Computed values

[r2SCAN] tetragonal La2InO2(105) surface in I4/mmm: surface energy = 0.74 J/m²
[r2SCAN] tetragonal zircon BiVO4: lattice thermal conductivity in its best direction at 300 K by the Boltzmann equation in r2SCAN = 2.48 W/(m K)
[r2SCAN+rVV10] trigonal LiHf3Se6 in P-3m1: magnetic moment = 0.00 μB per atom
[HSE06] tetragonal MgBeSn2P4 in I-4: formation energy = -0.31 eV per atom
[the bands' velocities (r2SCAN, with PBEsol's spin-orbit correction)] hexagonal Y3SnN2 in P6_3/mmc: plasma energy in r2SCAN, with any correction for spin-orbit coupling = 3.54 eV
[r2SCAN] orthorhombic TcP3 in Pnma: bulk modulus = 169 GPa
[PBEsol] orthorhombic ZrTiC in Imma: volume = 15.0 Å³ per atom
[r2SCAN, for the best-conducting or the mean polarisation] Ti5NbC3 in C2/m (remark: above a zero of ε1 at 1.43 eV that is too damped to count): energy of the lowest plasmon for the best-conducting or the mean polarisation = 16.79 eV
[HSE06] cubic ordered Mg0.75Zn0.25O in Pm-3m, temperature: 300: lattice thermal conductivity along c at 300 K by the Boltzmann equation in HSE06 = 22.16 W/(m K)
[r2SCANh] rhombohedral Ba2PrSbO6 in R-3: electronic permittivity = 3.86, lowest optical vibration at Γ = 34 cm⁻¹, highest vibration at Γ, with the longitudinal shift = 753 cm⁻¹
[r2SCAN] tetragonal BaGe2P2 in P4_2mc: lattice thermal conductivity along a at 300 K by the Boltzmann equation in r2SCAN = 2.26 W/(m K), lattice thermal conductivity along b at 300 K by the Boltzmann equation in r2SCAN = 2.26 W/(m K), lattice thermal conductivity along c at 300 K by the Boltzmann equation in r2SCAN = 2.28 W/(m K), free path beyond which half of the heat is carried at 300 K by the Boltzmann equation in r2SCAN = 69.4 nm, mean lattice thermal conductivity with one isotope of each element at 300 K by the Boltzmann equation in r2SCAN = 2.28 W/(m K), share of the heat-carrying phonons' scattering that is by four-phonon collisions at 300 K by the Boltzmann equation in r2SCAN = 6.7 %
[r2SCAN] hexagonal Sc3Cu2Hg4 in P-6: formation energy = -0.34 eV per atom
[HSE06] CaCu2O2 in P41212: lattice thermal conductivity along a at 300 K by the Boltzmann equation in HSE06 = 4.19 W/(m K), lattice thermal conductivity along b at 300 K by the Boltzmann equation in HSE06 = 4.19 W/(m K), lattice thermal conductivity along c at 300 K by the Boltzmann equation in HSE06 = 4.97 W/(m K), free path beyond which half of the heat is carried at 300 K by the Boltzmann equation in HSE06 = 18.7 nm, mean lattice thermal conductivity with one isotope of each element at 300 K by the Boltzmann equation in HSE06 = 4.52 W/(m K), share of the heat-carrying phonons' scattering that is by four-phonon collisions at 300 K by the Boltzmann equation in HSE06 = 12.0 %
[a fit to the RPA's screening (on r2SCAN's bands)] orthorhombic K2S5 in P2_12_12_1: inverse range of the screening = 1.23 Å⁻¹
[HSE06] beta-Li2SO4: volume = 11.8 Å³ per atom; vs experiment: volume 11.70 Å³/atom (diffraction)
[r2SCAN+rVV10] YCoGa2 in Cmmm: largest atomic moment = 1.20 μB, magnetisation = 0.00 T, size of the spin polarisation at Fermi level = 0.00 %, lead of parallel spins over the best other order = -65 meV per magnetic atom